DFT results

## ordered In0.75Ga0.25P0.75As0.25 (space group P1)
PET-OMat-S (machine-learned potential) results
volume: 25.8 Å³/atom

## Ge1 Pb1 (space group P3m1)
AM05 results
density of states within about 0.2 eV of the Fermi level: 0.398 states/eV per atom

## Ge1 Li2 O6 Si1 Zn1 (space group P2)
MACE-MPA-0 (machine-learned potential) results
volume: 13.7 Å³/atom

## GeSe (germanium selenide) (space group Pnma), neutral vacancy on the Se sublattice (V_Se), biaxially strained by +2% in the (100) plane, supercell of 32 atoms, selenium-rich
PBE results
remark: doubtful: it includes the strain energy of another functional's geometry
formation energy: 2.21 eV

## Ir1 Mo3 O8 (space group R-3), neutral native O interstitial (O_i), 24 atoms/cell
PBE results
largest shift of a host atom: 0.867 Å

## Hf1 Pt1 S2 Se2 (space group Pm), 2D sheet, thickness 1 layer
LDA+SOC results
remark: doubtful
ionization energy: 5.51 eV

## CaAgZn (space group C2/m), (001) surface, 21.1 Å film
PBEsol results
mean distance to the nearest neighbour: 2.763 Å
distance between the film's outermost nuclei: 19.04 Å
shortest distance between two atoms: 2.532 Å

## fcc tin(111) surface, slab thickness = 8.4 Å
r2SCAN results
work function: 3.63 eV
expt.: Sn (β (white), I41/amd): work function 4.42 eV (photoelectric)

## ordered Ba2ScTa0.5Nb0.5O6 (space group I4/mmm)
revPBE results
remark: doubtful: it includes the strain energy of another functional's geometry
energy of mixing from Ba2ScTaO6 and Ba2ScNbO6 in the P4/mmm structure: 0.006 meV/atom

## Co1 Cu1 Ni1 (space group P3m1)
PBEsol results
formation energy: 0.06 eV/atom

## ordered InAs0.75P0.25 (space group P-43m)
PBE+D3(BJ) results
formation energy: -0.18 eV/atom

## stishovite (SiO2) (space group P42/mnm), Al substituting for Si, 1 in 8
PBEsol results
remark: doubtful
substitution energy: 1.09 eV

## ordered PdGe0.5Si0.5(100) surface (space group Pmn21), slab thickness = 5.2 Å
PBE results
surface energy: 1.10 J/m2

## Ag1 Cl1 Li3 P1(11-20) surface (space group R3m), slab thickness = 14.2 Å
PET-OMat-S (machine-learned potential) results
surface energy: -0.60 J/m2

## ordered Na0.5Li0.5Se0.25S0.75 (space group P3m1)
PET-OMat-S (machine-learned potential) results
highest zone-centre vibration of the computed cell: 407.4 cm⁻¹

## erniggliite (Tl2As2SnS6)
r2SCAN results
lattice constant a: 6.716 Å
lattice constant c: 7.295 Å
expt.: a = 6.706 Å (single crystal, 293 K, single-crystal X-ray diffraction)